DFT-r2SCAN predicts that the (0 1 0) surface plane of GaO (gallium monoxide) [No. 71] (t_film = 6.0 Å) has a surface energy γ of 0.63 J/m².
HSEsol predicts that a NbRhNi(0 1 0) slab [No. 38] (t_film = 5.4 Å) has a DOS within ~0.2 eV of E_F of 0.663 states/eV per atom.
HSE06+D3 gives TeBiCl [No. 36] a computed band gap of 1.92 eV. Measurements on TeBiCl (polar hexagonal layered, P63mc) find a band gap of 0.7 eV (optical spectroscopy).
DFT (LDA) gives an ultrathin sheet of tetragonal H4NBr (2 layers thick) a conduction band minimum below the vacuum level of 3.05 eV.